Calculated properties

formula	symmetry	case	functional	remark	highest zone-center phonon [cm⁻¹]	experiment
monoclinic Ti$_2$PtNiSi$_4$	Pm	-	PET-OMat-S (machine-learned potential)	without LO-TO splitting	384	-
orthorhombic TaW$_2$MoSe$_8$	Pmm2	-	GFN1-xTB (tight binding)	without LO-TO splitting	299	-
Zr2N2ClBr	Pmm2	-	PET-OMat-S+D3(BJ) (machine-learned potential)	without LO-TO splitting	646	-
SrPbF4	R-3m	-	SevenNet-l3i5 (machine-learned potential)	without LO-TO splitting	303	-
tetragonal IrAl$_2$	P4/mmm	-	MACE-MPA-0 (machine-learned potential)	without LO-TO splitting	362	-
rhombohedral PtSnO$_2$	R-3m	-	PET-MAD-S 1.6 (machine-learned potential)	without LO-TO splitting	483	-
MgGeN2	P3m1	-	PBE+D3	without LO-TO splitting	804	-
monoclinic RhCu$_2$Al$_6$	C2/m	-	PET-OMat-S (machine-learned potential)	without LO-TO splitting	389	-
cubic LaAlO$_3$	-	uniaxial [110] strain of +1%	DFT (PBE)	without LO-TO splitting	647	-
tetragonal KScHf$_2$O$_6$	I-42m	-	MACE-MPA-0 (machine-learned potential)	without LO-TO splitting	780	-
rock-salt InN	-	in the unit cell of ScN	r2SCAN meta-GGA	without LO-TO splitting	385	InN (F-43m): highest zone-centre phonon = 457 cm⁻¹ (film, Raman scattering)
ScH2F	P4/mmm	-	PW91	without LO-TO splitting	1473	-
YScAlN3	Imm2	-	PET-OMAD-S (machine-learned potential)	without LO-TO splitting	602	-
monoclinic V$_2$O$_5$	C2/m	in the unit cell of Ta$_2$O$_5$	PET-OMat-S (machine-learned potential)	without LO-TO splitting	892	unstrained V2O5 (Pmmn): highest zone-centre phonon = 992 cm⁻¹ (Raman spectroscopy)
cubic PtSi	P2$_1$3	in the unit cell of CoSi	SevenNet-0 (machine-learned potential)	without LO-TO splitting	437	-
trigonal ordered CaZnS$_{1.5}$Se$_{0.5}$	P3m1	-	PET-MAD-S 1.6+D3(BJ) (machine-learned potential)	without LO-TO splitting	358	-